## silicon dioxide [P6_222], -0.5% [0001] uniaxial strain
CHGNet 0.3.0 (machine-learned potential) results
remark: without LO-TO splitting
highest optical phonon frequency at Γ: 1135 cm⁻¹
measured: unstrained SiO2 (rutile (stishovite), P42/mnm): highest zone-centre phonon = 967 cm⁻¹ (Raman scattering)

## Ti3Co3GeSi2 [P-62m]
PBE results
average volume per atom: 13 Å^3/atom

## BaTiO3 [I4/m], -1% biaxial strain in the (001) plane
PET-OMat-S (machine-learned potential) results
average volume per atom: 16 Å^3/atom
measured: unstrained BaTiO3 (R3m): volume = 12.85 Å³/atom (diffraction)

## bcc lanthanum metal
r2SCAN results
average volume per atom: 39 Å^3/atom
measured: La (Fm-3m): volume = 37.30 Å³/atom (diffraction)

## LiGe (lithium germanide) [Immm]
PBEsol results
average volume per atom: 19 Å^3/atom
measured: LiGe (I41/a): volume = 17.23 Å³/atom (293 K, diffraction)

## HfGe2TiO8 [C2/m]
r2SCAN results
effective mass of electrons: 0.55 m0

## LaLuSi2O7 [C2], shear strain of +4.5% between the [100] and [010] directions
r2SCAN results
average nearest-neighbor distance ⟨dNN⟩: 1.743 Å
shortest O–neighbor distance in the first coordination shell: 1.618 Å
maximum first-shell bond length around oxygen: 1.667 Å

## Sc2InGaSe6 (scandium indium gallium selenide) [R3]
GW (G0W0 from PBE) results
theoretical Eg (direct): 1.545 eV